- MoWSi2O8 [Immm, orthorhombic]: PBEsol density 6.863 g/cm3, avg. NN distance r_NN 1.814 Å, lattice parameter a 5.376 Å, length of lattice vector b 6.357 Å, cell length c 6.569 Å, average distance from Mo to its 6 nearest neighbors 2.025 Å
- Hf3TiC2N2 [P4mm, tetragonal], (110)-oriented surface, 6.8 Å slab: vdW-DF-C09 workfunction 3.10 eV
- BaFe2Al9 [P6/mmm, hexagonal], neutral Al monovacancy (V_Al) (10-fold site), 24-atom host supercell: PBE near-Fermi-level density of states (DOS, window half-width ≈ 0.4 eV) 0.540 states/eV per atom
- FeCo3 [C2/c, monoclinic]: AM05 near-Fermi-level density of states (DOS, window half-width ≈ 0.2 eV) 1.043 states/eV per atom, spin polarisation in the vicinity of the Fermi level -49.45 %, largest atomic spin magnetic moment 2.405 Bohr magnetons
- AlIn2GaTe3Se [Immm]: SevenNet-l3i5 (machine-learned potential) cell volume per atom 27.9 Å3/atom
- VFeB2 [Amm2, orthorhombic], Cu-on-Fe substitution (Cu_Fe), site fraction 1/7: SevenNet-l3i5 (machine-learned potential) substitution energy E_sub 1.43 eV
- HfPtS2Se2 [Pm, monoclinic], free-standing 2D crystal, 2-layer-thick film: r2SCAN (remark: doubtful) ionization potential (IP) 6.05 eV
- C15 ScAl2 [Fd-3m], neutral Al-on-Sc antisite, 24-atom cell: LDA near-Fermi-level density of states (DOS, window half-width ≈ 0.4 eV) 0.528 states/eV per atom
- δ1-MoN: PBE calculated energy gap 0.00 eV; vs experiment: MoN (P63mc): band gap = 0 eV (a metal, no gap)
- rock-salt PbSe [Fm-3m, cubic], (110)-oriented surface, 13.1 Å slab: HSE06@PBE ionization potential (IP) 4.81 eV
- Cd3Zn2S5 [Cm], (010) surface, 4.0 Å film: PBE avg. NN distance r_NN 2.354 Å, distance between the top and bottom atomic planes of the slab 2.909 Å, shortest nearest-neighbor distance 2.263 Å
- TiMoN2 [P-3m1, trigonal]: PBE near-Fermi-level density of states (DOS, window half-width ≈ 0.2 eV) 0.295 states/eV per atom, Fermi velocity averaged over the Fermi surface 3.586 10⁵ m/s, Hill-averaged shear modulus G_H 214.4 GPa, Young's modulus E in the Hill approximation 523.2 GPa, elastic stiffness constant C11 526.3 GPa, elastic stiffness constant C12 177.2 GPa
- YHfTi2 [Pmm2, orthorhombic]: PBE near-Fermi-level density of states (DOS, window half-width ≈ 0.4 eV) 1.316 states/eV per atom
- AlGaO3 [Cm, monoclinic]: r2SCAN+D3(BJ) (remark: doubtful: it includes the strain energy of another functional's geometry) formation enthalpy -2.75 eV atom⁻¹
- ZrSnS4 [P2/m, monoclinic], free-standing 2D crystal, 1 layer thick: optB88-vdW ionization potential (IP) 6.80 eV
- C1b MnPtSb, neutral Pt monovacancy (V_Pt), 24 atoms per supercell, pure elements as reference: PBEsol formation energy 1.88 eV